DFT results

r2SCAN predicts that HfSi2O6 (Cm) has a static dielectric constant of 13.6.

PBEsol+D3(BJ) predicts that Al3PAs2 (Imm2) has a computed smallest direct gap of 1.483 eV.

HSE06 gives CaLaSe₂ (R3̄m) a computed band gap of 0.00 eV.

Experimentally, unstrained TaNO (C2/m) has a volume of 13.51 Å³/atom (diffraction). PET-OMAD-S (machine-learned potential) predicts that gamma-TaNO (biaxial ε_∥ = +2.4%, (100) plane) has a volume of 13.7 Å³/atom.

SOGGA predicts that AuInS₂ (P4̄m2) has a lowest optical phonon at the zone centre (negative if imaginary) of -32.80 cm⁻¹.

HSE12 gives Ga₃Al₃P₄As₂ (P3m1) a computed band gap of 2.37 eV.

r2SCAN predicts that Cu₄Zn₂Si₂SeS₇ (Pm) has a volume of 18.3 Å³/atom.

r2SCAN gives Hf₄Au₄InGa₃ (P4̄3m) (at 2 gigapascals) a lowest optical phonon at the zone centre (negative if imaginary) of 83.78 cm⁻¹.

LDA gives B₂NP (Pmn2₁) a computed smallest direct gap of 0.698 eV.

EAM (force field) predicts that PtCuAl2 (I-4m2) (remark: without LO-TO splitting) has a highest zone-center phonon frequency of 311 cm-1.

PBEsol+SOC predicts that BaInSiH (P3m1) has a hole mass (harmonic mean over directions) of 0.126 m_e.

PET-OMat-S (machine-learned potential) predicts that Os₂N (P6₃/mmc) (remark: without LO-TO splitting) has a highest zone-center phonon frequency of 377 cm-1.